First-principles data

Crystal  Space group  System  Functional  Remark  Result  observed
PtAgCuAl9  P4mm  Pb_Al (site 9 of 9), 1/36 substitution  DFT-r2SCAN  -  N(E) within ~0.4 eV of EF 0.293 states/eV per atom  -
YPd4Au3  Pmma  Ag_Au (site 2 of 3), 1/12 substitution  HISS  -  N(E) within ~0.4 eV of EF 0.227 states/eV per atom  -
palladium dichloride  -  free-standing 2D crystal  r2SCAN+rVV10  -  E_vac − E_CBM 5.53 eV  -
Pd5Zn2Si(100) surface  Pbam  13.4 Å thin film  HSE12s  -  N(E) within ~0.2 eV of EF 0.250 states/eV per atom  -
TaIrSi  Pnma  -  DFT-r2SCAN  -  atomic volume 14.7 Å³/atom  volume = 14.64 Å³/atom (diffraction)
EuF3  Pnma  -  vdW-DF2  -  largest on-site spin moment 5.883 Bohr magnetons  -
tetraberyllium boride(100) surface  P4/nmm  5.0 Å thin film  rev-vdW-DF2  -  N(E) within ~0.2 eV of EF 0.240 states/eV per atom  -
ordered Al0.125In0.125Ga0.75Te0.75Se0.25  Cm  -  rev-vdW-DF2  -  atomic volume 30.0 Å³/atom  -
TaSnS4  P21/m  free-standing 2D crystal, 1 layer thick  rev-vdW-DF2  doubtful  N(E) within ~0.2 eV of EF 0.230 states/eV per atom  -
Mg4Rh7As6  Im-3m  Zn_Mg, 1/8 substitution  DFT-r2SCAN  -  energy of substitution 1.27 eV  -
cadmium carbodiimide(11-20) surface  R-3m  12.3 Å thin film  DFT-r2SCAN  -  calculated minimum vertical band gap 2.544 eV  -
Cs2CaZn2S4  C2/m  -  r2SCAN+SOC  -  ΔHf -1.49 eV/atom  -
Pb3O4  P42/mbc  Nb substituting for Pb (6-fold site), 1 in 12  MS1  doubtful  net magnetic moment of the simulation cell (spin only) 0.500 Bohr magnetons; largest on-site spin moment 0.126 Bohr magnetons  -
Pt2NiZn  P4/mmm  Mn_Ni, 1/8 substitution  DFT-PBEsol  doubtful  N(E) within ~0.4 eV of EF 0.845 states/eV per atom; spin polarisation near the Fermi level 17.64 %; net magnetic moment of the simulation cell (spin only) 0.440 Bohr magnetons; largest on-site spin moment 3.520 Bohr magnetons  -
Sc6As2S  C2/m  -  DFT-r2SCAN  -  mean interatomic distance between scandium and its 2 nearest neighbouring atoms 2.659 angstrom  -
YScPd4Sn2  R-3m  -  DFT-PBEsol  -  K0 124 GPa  -